Simulation summary

Experiment gives NaAu2 (Fd-3m) at ambient pressure a volume of 20.16 Å³/atom (diffraction).
Q: What does DFT-PBE give for NaAu2 (space group Fd-3m) (at 7.5 GPa)?
A: The volume is 19.2 Å³ per atom.

Task: estimate the PET-OMat-S (machine-learned potential) result for SnGeSe2 (space group R-3m, No. 166) (+1.2% uniaxial strain along [11-20]).
Answer: volume 25.3 Å³ per atom

Task: estimate the DFT-PBE result for ScNbO4 (space group P-4m2).
Answer: volume 10.8 Å³ per atom

Q: What does DFT-PBE give for the Fe-Co-Pd compound Fe2CoPd (space group R3m, No. 160)?
A: The volume is 12.8 Å³ per atom.

In experiments on Sm2Cu9Mn3P7 (P-6), the volume is 14.62 Å³/atom (173 K, diffraction).
Task: estimate the DFT-PBE result for Sm2Cu9Mn3P7 (samarium copper manganese phosphide) (space group Pm, No. 6).
Answer: volume 14.4 Å³ per atom

In experiments on Ni (Fm-3m), the volume is 10.94 Å³/atom (293 K, diffraction).
Q: What does RPBE give for nickel (Ni) (spins ferromagnetic)?
A: The volume is 11.2 Å³ per atom.

Task: estimate the PBE+D3(BJ) result for SbB3N4 (space group Imm2, No. 44).
Answer: volume 13.0 Å³ per atom

Q: What does DFT-PBEsol give for AuAgIn3 (space group C2)?
A: The volume is 22.1 Å³ per atom.

Q: What does vdW-DF-C09 give for CuCdPI (space group Pmm2, No. 25) (at 1 GPa)?
A: The volume is 25.5 Å³ per atom.

Q: What does DFT-PBE give for TaNbN2 (tantalum niobium nitride) (space group P-6, No. 174) (+1% uniaxial strain along [0001])?
A: The volume is 11.7 Å³ per atom.

In the lab, Rb2PdF6 (Fm-3m) shows a volume of 17.48 Å³/atom (diffraction).
Q: What does DFT (LDA) give for Rb2PdF6 (rubidium palladium fluoride) (space group Fm-3m, No. 225)?
A: The volume is 15.1 Å³ per atom.

Task: estimate the PET-MAD-S 1.6 (machine-learned potential) result for Ga2InAsSb2 (space group P3m1, No. 156).
Answer: volume 28.9 Å³ per atom

Q: What does PET-OMAD-S (machine-learned potential) give for NbSiC2 (space group P3m1, No. 156) (-2% biaxial strain in the (0001) plane)?
A: The volume is 11.9 Å³ per atom.

Task: estimate the PBE+D3 result for Sn2GeSi (space group P-4m2, No. 115).
Answer: volume 28.8 Å³ per atom

Task: estimate the DFT-PBE result for GaAl2N3 (space group P3m1).
Answer: volume 11.0 Å³ per atom

Task: estimate the MACE-MPA-0 (machine-learned potential) result for Hf2NbTi5Si8 (hafnium niobium titanium silicide) (space group Pmm2, No. 25) (-1.2% biaxial strain in the (010) plane).
Answer: volume 15.4 Å³ per atom